Computed values

crystal, space group, case, theory, remark, theoretical lowest direct band-gap energy E_dir [eV], measured
ordered Sn0.5Ge0.5S, Pmc2_1, -, r²SCAN, -, 1.389, -
Ge3SSeTe, P3m1, "sheet, 1 layer", r2SCAN+rVV10, -, 0.623, -
Sb2Te3 (diantimony tritelluride), Pnma, "isolated sheet, 1-layer", PBE+D4, -, 0.826, -
InGaAlP3, Imm2, "(010) face, 6.0 Å slab", HSE06@PBE, -, 1.507, -
MoSSe, P6_3mc, -, HSE06@PBE, -, 2.092, -
CdZnO2, R3m, "(11-20) surface, 6.9 Å film", PBEsol, -, 1.037, -
vacancy-ordered double perovskite cesium hexachlorotellurate(IV), -, -, HSE06@PBE, -, 3.637, -
wurtzite ZnO, P63mc, "(10-10) surface, 8.5 Å film", PBEsol, -, 0.983, bulk ZnO (P63mc): band gap 3.2 eV (bulk)
SrZn2Sb2, P-3m1, "(10-11) surface, 6.9 Å film", r2SCAN+D4, -, 0.844, "bulk SrZn2Sb2 (P-3m1): band gap 0.27 eV (polycrystal, thermal gap from the Seebeck maximum)"
SiC (carborundum), R-3m, "(11-20) face, 10.8 Å slab", HSE06, "doubtful: the step to a band edge, which was taken from another method's bands, may not hold here", 0.177, "bulk SiC (3C, F-43m): smallest direct gap 5.8 eV (X5v-X1c critical point transition, assigned with band calculation, reflectivity)"
ordered Sn0.5Si0.5O2, Cmmm, "(010) face, 13.0 Å slab", HSE06@PBE, -, 3.128, -
ScGaMgO4, R3m, "(11-20) face, 5.0 Å slab", PBEsol, -, 3.070, -
cotunnite-type calcium dihydride, -, -, HSE06@PBE, -, 5.035, -
chalcopyrite zinc tin diarsenide, -, "(110) face, 6.2 Å slab", rSCAN, -, 0.636, bulk ZnSnAs2 (I-42d): band gap 0.75 eV
LiZnN (lithium zinc nitride), -, "(110) thin film, ca. 10 Å thick", HSE06@PBE, -, 1.487, -
GeSb2Te4 (GST-124), R3m, "isolated sheet, 2-layer slab", HSE06, doubtful: the gap is so narrow that the bands may be crossed or inverted, 0.144, -
1T-HfSe2, P-3m1, "sheet, 2 layers", PBE0@PBE, -, 3.034, "bulk HfSe2 (1T, P-3m1): smallest direct gap 2.02 eV (reflectivity)"
wurtzite MgSe, P63mc, -, HSE06@PBE, -, 3.549, "MgSe (zincblende, F-43m): band gap 4.0 eV"
ordered RbCl0.5Br0.5, P4/mmm, "(110) face, 14.5 Å slab", PBE0@PBE, -, 5.787, -
Ge2STe, Cm, "(010) surface, 12.1 Å film", HSE06, -, 1.421, -
HfSnS4, Imma, "(110) face, 10.4 Å slab", HSE06@PBE, -, 1.888, -
CuPt-type In0.5Al0.5P, -, "(11-20) face, 4.0 Å slab", PBEsol, -, 2.082, "In0.5Al0.5P (alloy, F-43m): smallest direct gap 2.69 eV (film, 5 K)"
GaAl5N6, -, "(10-10) film, about 9 Å thick ({11-20} on the underlying hexagonal axes), with In for the outermost Al", HSE06, -, 2.202, -
GeSi2N4, P2_1/m, "(010) face, 7.4 Å slab", PBE0@PBE, -, 3.105, -
ilmenite-type magnesium metastannate, -, "(0001) face, 18.8 Å slab", HSE06@PBE, -, 4.605, -
RbGaF4, -, "(100) film, about 7 Å thick (on the ordered crystal's own axes)", HSE06@PBE, -, 7.831, -
HfO2 (hafnium(IV) oxide), P4_2/nmc, -, HSE06@PBE, -, 6.588, "HfO2 (monoclinic, P21/c): smallest direct gap 5.61 eV (powder, 300 K, diffuse reflectance)"
ordered Hg0.5Zn0.5S0.5Se0.5, P3m1, "(11-20) face, 8.1 Å slab", optB88-vdW, -, 1.362, -
Pb3SSeTe, P3m1, "(11-20) surface, 10.9 Å film", HSE06@PBE, -, 1.264, -
ordered Mg0.5Zn0.5Se, P6_3mc, "(10-10) face, 3.5 Å slab", PBEsol, -, 2.491, -
ordered In0.6Al0.4As, R3m, "(11-20) face, 6.3 Å slab", LDA, -, 0.633, -
ordered CdS0.5Se0.5, P3m1, -, PBE, -, 0.645, -